First-principles data

formula, symmetry, system, experiment, method, remark, V/N [A^3/atom]
AgCu, P4/mmm, -1% uniaxial strain along [100], -, EAM (force field), -, 14.6
Y4AgAl3, Pmm2, -, -, PET-OMat-S (machine-learned potential), -, 24.7
β-MoB, -, under uniaxial strain of +0.8% in the [010] direction, unstrained MoB (I41/amd): volume 10.23 Å³/atom (diffraction), DFT (PBEsol), -, 10.2
Hf1 O6 Sr2 Ti1, P4/mmm, at p = 2.5 GPa, -, r2SCAN meta-GGA, -, 12.8
Al1 As1 In3 N3, Pm, -, -, r2SCAN meta-GGA, -, 16.9
Al5 As2 Ga1 P4, Cm, -, -, DFT (PBEsol), -, 21.2
Bi1 Eu2 Sb2, Immm, -, -, PET-OMat-S (machine-learned potential), -, 32.0
Al4 As1 In1 P1 Sb3, P1, ordered P1 structure with 80% unlike-atom pairs, -, MS1, -, 27.2
L12 PdCu3, Pm-3m, -1% uniaxial strain along [111], unstrained PdCu3 (Pm-3m): volume 12.56 Å³/atom (diffraction), PET-OMat-S (machine-learned potential), -, 12.7
Co2 Ru1 Si4 W2, P3m1, -, -, OFR2, -, 14.3
As1 Li1 O2, P4/nmm, -, -, HSE06+D3, -, 11.0
Hg1 Pb2 Sn3 Te6, C2/m, -, -, PET-OMAD-S (machine-learned potential), -, 31.2
Cd1 In2 O6 Si1, R3, ordered R3 structure with 62% unlike-atom pairs, -, DFT (PBEsol), -, 11.2
Pb1 Se3 Sn1 Zn1, P3m1, -, -, PET-OMat-S (machine-learned potential), -, 33.1
Cr3 Mo3 Si2, R-3, at p = 5 GPa, -, DFT (PBEsol), -, 12.6
Pt3 Ta4, P6/mmm, -, -, r2SCAN meta-GGA, -, 16.8
Co3 Fe8 Ni3 Pt2, Amm2, under biaxial strain of +0.8% in the (100) plane, -, EAM (force field), -, 11.7
Ag1 H1 Ra1 S1, P4/nmm, -, -, DFT (PBEsol), -, 21.2
HfZrO2Se2, Pmm2, -, -, DFT (PBEsol), -, 19.5
Cu1 Ge2 Sr1 Zn1, I-4m2, -, -, HSE06 hybrid DFT, -, 19.5
C24H16, P2_1, at p = 2 GPa, "C24H16 (P21) at ambient pressure: volume 9.31 Å³/atom (293 K, diffraction)", CHGNet 0.3.0+D3(BJ) (machine-learned potential), doubtful: it relaxed to a cell whose proportions differ from the given one's by over 8%, 7.7
Al3 Co1 Ni1 Ru1, P3m1, -, -, r2SCAN meta-GGA, -, 12.1
chalcopyrite CuBSe2, -, -, -, DFT (PBEsol), -, 16.6
Cs1 O4 Os1 Rb1, I-4, -, -, SOGGA11-X, -, 27.5
Ir2 Si1, P-62m, -, -, SevenNet-0 (machine-learned potential), -, 14.0
wurtzite CdSe, P63mc, -, volume 28.05 Å³/atom (diffraction), optB88-vdW, -, 30.0
Lu4Pd5In, P4/mmm, -, -, r2SCAN meta-GGA, -, 19.5
Pd2CuSn, P4/mmm, at 4 GPa, -, DFT (PBEsol), -, 14.7
Hg2 Mg2 S3 Te1, Pmmm, -, -, DFT (PBEsol), -, 21.2
ordered NiSe1.5S0.5, C2/m, -, -, rev-vdW-DF2, -, 17.2
Ag1 Al1 Se2 Si1 Te2, C2, ordered C2 structure with 33% unlike-atom pairs, -, PET-OMAD-S (machine-learned potential), -, 27.2
Hf1 Te4 V2, C2/m, -, -, PET-OMat-S (machine-learned potential), not the ground state, 26.1